Calculated properties

1. LiCN (Pnma): HSE06 V/N 17.8 Å^3/atom; vs lab value: volume = 17.69 Å³/atom (diffraction)
2. orthorhombic RhRu5 (Cmmm, no. 65): PBEsol K0 335 GPa
3. Zn2Sn2SiO8 (C2/m): PBEsol+D3(BJ) (remark: doubtful) harmonic average of the effective mass of holes over crystal directions 3.567 m0
4. LaYAl2O6 (Imm2): vdW-DF-cx (remark: doubtful) harmonic average of the effective mass of holes over crystal directions 1.047 m0
5. trigonal BeZn5Te6 (P3m1, no. 156): rVV10 theoretical min. direct gap 1.269 eV
6. triclinic Cs2AlInC4O12 (P-1, no. 2): PBEsol (remark: doubtful: two programs disagree under PBEsol) harmonic average of the effective mass of holes over crystal directions 4.717 m0
7. orthorhombic Mn5Fe (Amm2, no. 38): LDA (remark: doubtful: the average over energy may be far from the value at the Fermi level itself, and can even change the other way) density of electronic states g(E) within roughly 0.2 eV on either side of the Fermi level 1.224 states/eV per atom
8. triclinic C22H8S6 (P-1, no. 2): rVV10 theoretical bandgap energy 0.89 eV
9. monoclinic ordered Tl2S0.5Se0.5 (C2/m, no. 12), -0.8% biaxial strain parallel to (010): r²SCAN theoretical bandgap energy 0.00 eV
10. tetragonal HfZrNb2Ga2 (P4/mmm, no. 123): PET-MAD-S 1.6 (machine-learned potential) formation energy from the elements -0.47 eV/atom
11. perfluoromethane phase II, P = 2 GPa: mBEEF theoretical bandgap energy 10.67 eV
12. monoclinic Ni3AgSn2Sb (Cm, no. 8), -1.5% biaxial strain parallel to (100): optB86b-vdW density of electronic states g(E) within roughly 0.2 eV on either side of the Fermi level 0.478 states/eV per atom
13. FeCo2Ge4 (C2/m), +1.6% biaxial strain in the (001) plane: BEEF-vdW density of electronic states g(E) within roughly 0.2 eV on either side of the Fermi level 0.509 states/eV per atom, spin polarisation near the Fermi level -14.47 %, largest on-site spin moment 0.430 μB
14. monoclinic InTaP2O8 (C2/m, no. 12): PBEsol photon energy at which the absorption coefficient reaches 10 μm⁻¹ 4.004 eV, spectral reflectance at 589 nm 12.02 %, real part of the complex refractive index at 589 nm 2.062, extinction coefficient at 589 nm 0.000, real part of the complex refractive index at 193 nm 1.477, extinction coefficient at 193 nm 1.150
15. orthorhombic Hg2Cd3Se4Te (Imm2, no. 44), -2% biaxial strain parallel to (100): PBEsol (remark: doubtful: it relaxed to a cell whose proportions differ from the given one's by over 8%) V/N 29.1 Å^3/atom
16. tetragonal BaScGeF (P4/nmm, no. 129), in the BaScSiF lattice: SevenNet-0 (machine-learned potential) K0 59 GPa
17. orthorhombic In4AlP4Sb (Imm2, no. 44), +3% biaxial strain parallel to (001): GFN1-xTB (tight binding) E_strained − E_unstrained 9.136 meV atom⁻¹, direction-averaged in-plane stress σip (positive for tension) 1.810 GPa
18. tetragonal CsCaP (P4/nmm, no. 129): HSE06 elastic stiffness constant C33 33.91 GPa, elastic stiffness constant C44 7.52 GPa, Poisson's ratio (Voigt–Reuss–Hill average) 0.268, longitudinal sound velocity vl (polycrystalline) 3.530 km s⁻¹, polycrystalline shear wave velocity 1.988 km s⁻¹, Debye temperature from elastic constants 201.2 K
19. ZnAl2O4 spinel (Fd-3m): GLLB-SC (remark: doubtful) harmonic average of the effective mass of holes over crystal directions 1.052 m0
20. triclinic AsI2 (P-1, no. 2): HSE06+D3(BJ) theoretical min. direct gap 2.274 eV
21. tetragonal XeF2 (xenon(II) fluoride) (I4/mmm, no. 139): LDA formation energy from the elements -0.83 eV/atom; vs lab value: formation enthalpy = -164 kJ/mol (solid, 298 K)
22. SnMgSeTe (P63mc): HSE06 (remark: doubtful: it includes the strain energy of another functional's geometry) formation energy from the elements -0.71 eV/atom
23. rhombohedral MgHgZn2Te4 (R3m, no. 160): PBEsol harmonic average of the effective mass of holes over crystal directions 0.148 m0
24. rhombohedral SrTiH4 (R-3m, no. 166): MACE-MPA-0 (machine-learned potential) K0 58 GPa
25. tetragonal Ir2CoAl3 (P4/mmm, no. 123): MACE-MPA-0 (machine-learned potential) (remark: without LO-TO splitting) maximum zone-center phonon frequency (no LO-TO splitting) 371 1/cm
26. C18H14O2Se2 (P-1): rVV10 min. optical phonon freq. at Γ (imag. as negative) 43.36 1/cm
27. trigonal SrScNi2Ga2 (P-3m1, no. 164): r²SCAN density of electronic states g(E) within roughly 0.2 eV on either side of the Fermi level 0.809 states/eV per atom, Hill shear modulus 25.63 GPa, E_VRH 68.70 GPa, elastic stiffness constant C11 125.5 GPa, elastic stiffness constant C12 59.62 GPa, elastic stiffness constant C13 45.70 GPa
28. Mn3CuAl4 (Pmmm), +2.4% biaxial strain in the (001) plane, other dimensions held: BLYP theoretical bandgap energy 0.00 eV
29. orthorhombic C5H10CdN4O4S2 (P212121, no. 19), P = 6 GPa: PBEsol+D3(BJ) V/N 8.8 Å^3/atom
30. rhombohedral AgCu2Al4 (R-3m, no. 166), P = 8 GPa: PET-OMAD-S (machine-learned potential) V/N 13.8 Å^3/atom
31. C2H2Cl4 (P21/c), at 1.5 GPa: GW (G0W0 from r²SCAN) theoretical min. direct gap 8.222 eV
32. CoPt3Fe4 (C2/m): SevenNet-l3i5 (machine-learned potential) min. optical phonon freq. at Γ (imag. as negative) 43.82 1/cm